Calculations on PbS2Zn (Cm, #8) with PET-OMAD-S (machine-learned potential) yield a volume per atom of 24.0 Å³ per atom. With r2SCAN, we obtain for Al2Ru (I4/mmm, #139) a volume per atom of 13.7 Å³ per atom. With SevenNet-l3i5 (machine-learned potential), we obtain for ClCrMgP (Pmm2, #25) a volume per atom of 22.9 Å³ per atom. With PBEsol, we obtain for CoPd (R-3m, #166) a volume per atom of 12.7 Å³ per atom. Calculations on Ag2GeMgTe4 (Ama2, #40) with PBEsol yield a volume per atom of 31.1 Å³ per atom. With vdW-DF-cx, we obtain for ordered Ta0.5Nb0.5 (Pm-3m, #221) a volume per atom of 17.7 Å³ per atom. Measurements on SrRuO3 (Pnma) find a volume of 12.08 Å³/atom (diffraction). Calculations on monostrontium ruthenate (SrRuO3) (I4/mcm, #140) with SevenNet-0 (machine-learned potential) yield a volume per atom of 12.5 Å³ per atom. In the lab, Pt2Si (I4/mmm) shows a volume of 15.49 Å³/atom (diffraction). With PET-OMAD-S (machine-learned potential), we obtain for beta-diplatinum silicide a volume per atom of 14.3 Å³ per atom. Calculations on ordered Ga0.5Al0.5N (P3m1, #156) with PBE+D3 yield a volume per atom of 11.0 Å³ per atom. Calculations on NbMo3Se8 (Pmm2) with GFN1-xTB (tight binding) (remark: doubtful: it relaxed to a cell whose proportions differ from the given one's by over 8%) yield a volume per atom of 19.2 Å³ per atom. Calculations on GeHfO8Zr2 (I-4, #82) with PET-OMAD-S (machine-learned potential) yield a volume per atom of 10.8 Å³ per atom. With PBE, we obtain for CGe3 (P-4m2, #115) a volume per atom of 17.7 Å³ per atom. With PET-OMat-S+D3(BJ) (machine-learned potential), we obtain for zinc-blende tin monocarbide (F-43m, #216) a volume per atom of 16.0 Å³ per atom. Calculations on Ta2VCo6Ni3 (R3m) with r2SCAN (remark: doubtful) yield a volume per atom of 11.6 Å³ per atom. Calculations on ScInAl2N4 (Imma) with MACE-MPA-0 (machine-learned potential) yield a volume per atom of 10.4 Å³ per atom. Experimentally, Si (Fd-3m) has a volume of 20.02 Å³/atom (298 K, diffraction). Calculations on diamond cubic Si (Fd-3m) with Tersoff (force field) yield a volume per atom of 20.0 Å³ per atom. Calculations on CdHg3MgS5 (Imm2, #44) with r2SCAN yield a volume per atom of 25.2 Å³ per atom. With SevenNet-0 (machine-learned potential), we obtain for AlAsIn2Sb2 (P3m1, #156) a volume per atom of 32.0 Å³ per atom. In the lab, In2Ge2O7 (C2/m) shows a volume of 12.54 Å³/atom (diffraction). Calculations on monoclinic indium digermanate with PBEsol+D3 yield a volume per atom of 13.1 Å³ per atom. Calculations on HfMoP2 (Imm2, #44) with PBE yield a volume per atom of 16.1 Å³ per atom. Calculations on HfO4S2Te2Zr3 (P1, #1) with MACE-MPA-0 (machine-learned potential) yield a volume per atom of 16.8 Å³ per atom. Calculations on TaV (Cmmm) with PBE yield a volume per atom of 16.1 Å³ per atom. Calculations on Ru2TaV (P4/mmm, #123) with PBEsol yield a volume per atom of 14.3 Å³ per atom. With PBEsol, we obtain for GeMoSi5W2 (Cm, #8) a volume per atom of 13.6 Å³ per atom. Calculations on As2GaIn5P4 (Pm, #6) with MACE-MPA-0+D3(BJ) (machine-learned potential) yield a volume per atom of 25.8 Å³ per atom. Calculations on ordered Ta0.5Nb0.5N (C2, #5) with PET-OMat-S (machine-learned potential) yield a volume per atom of 11.0 Å³ per atom. Calculations on C3Si (Fmm2, #42) with GFN1-xTB (tight binding) yield a volume per atom of 8.7 Å³ per atom. In experiments on NbC (Fm-3m), the volume is 11.16 Å³/atom (diffraction). Calculations on columbium carbide (NbC) (Immm, #71) with PBEsol yield a volume per atom of 11.0 Å³ per atom. With SevenNet-0 (machine-learned potential), we obtain for ScCoSn (Fmmm) (remark: doubtful: it relaxed to a cell whose proportions differ from the given one's by over 8%) a volume per atom of 17.9 Å³ per atom. Calculations on Ga3Na2 (I4/mmm, #139) with r2SCAN yield a volume per atom of 23.0 Å³ per atom. With PBE, we obtain for HfZrV4H8 (I-4) a volume per atom of 8.3 Å³ per atom. Experimentally, BiNbO4 (P-1) has a volume of 13.55 Å³/atom (diffraction). With LDA+U, we obtain for BiNbO4 (I41/amd) a volume per atom of 15.5 Å³ per atom.